Simulation summary

Cd4HgZnTe6 (space group Cm, #8) (at 4 GPa) was studied in LDA, where its calculated direct band gap equals 0.345 eV.
Within SevenNet-l3i5 (machine-learned potential), Na2Mg2CSe (space group Pmm2) is found to have a cell volume per atom of 22.2 Å³/atom.
Within r²SCAN, ordered Ta0.5Nb0.5VN2 (space group Pmm2, #25) (+1% biaxial strain in the (001) plane) (remark: doubtful) is found to have a near-Fermi-level density of states (DOS, window half-width ≈ 0.2 eV) of 0.083 states/eV per atom.
Within PBE, cubic perovskite BaMoO3 is found to have a cell volume per atom of 13.5 Å³/atom.
Nb5V2C3N4 (space group Imm2) (-2.4% biaxial strain in the (001) plane) was studied in PET-OMAD-S (machine-learned potential), where its cell volume per atom equals 9.9 Å³/atom.
Cs4Pb3GeBr12 (space group Im-3m, #229) was studied in HSE06@PBE, where its calculated band gap Eg equals 1.89 eV.
SrCd2Sb2 (space group P-3m1, #164) was studied in SevenNet-0 (machine-learned potential), where its cell volume per atom equals 31.5 Å³/atom. As measured, SrCd2Sb2 (P-3m1) has a volume of 30.04 Å³/atom (diffraction).
Within PBE, Ba2Zr2N3F3 (space group P4mm, #99) (-0.5% biaxial strain in the (001) plane) is found to have a lattice parameter a of 4.288 angstrom, a unit-cell parameter c of 9.510 angstrom, a D_calc of 5.281 g cm⁻³, a ⟨dNN⟩ of 2.255 angstrom, a minimum first-shell coordination distance d_min of N of 1.913 angstrom and a longest N bond length in the first coordination shell of 2.172 angstrom.
Within PBE+D3, CsPbCl3 (space group Amm2) is found to have a cell volume per atom of 36.8 Å³/atom. As measured, CsPbCl3 (Pm-3m) has a volume of 35.22 Å³/atom (diffraction).
Within PBEsol, Bi2ScFeO6 (space group R3, #146) (+1% biaxial strain in the (11-20) plane) is found to have a cell volume per atom of 13.1 Å³/atom.
Within PBEsol, BaSrHf2O6 (space group P4/mmm) (+0.5% biaxial strain in the (110) plane) is found to have a lattice parameter a of 4.128 angstrom, a unit-cell parameter c of 8.290 angstrom, a D_calc of 7.967 g cm⁻³, a ⟨dNN⟩ of 2.229 angstrom, a minimum first-shell coordination distance d_min of Hf of 2.044 angstrom and a longest Hf bond length in the first coordination shell of 2.101 angstrom.
ordered Sc0.5In0.5N (space group P4/mmm, #123) (-3% uniaxial strain along [110], other dimensions held) was studied in PBEsol, where its calculated band gap Eg equals 0.67 eV.
Within SevenNet-l3i5 (machine-learned potential), tetragonal zirconium(IV) oxide is found to have a cell volume per atom of 11.7 Å³/atom. Measurements on it find a volume of 11.16 Å³/atom (diffraction).
ordered Na0.5Li0.5BO2 (space group I-4, #82) (at 3 GPa) was studied in PBE (remark: doubtful), where its hole conductivity effective mass (directional harmonic mean) equals 3.323 m₀.
Within PBEsol, MnFeGa4O8 (space group F-43m, #216) (remark: not the ground state; doubtful) is found to have a near-Fermi-level density of states (DOS, window half-width ≈ 0.4 eV) of 0.208 states/eV per atom and a spin polarisation near the Fermi level of -95.45 %.
titanium orthosilicate (space group P21/c, #14) was studied in PBE, where its calculated band gap Eg equals 1.48 eV.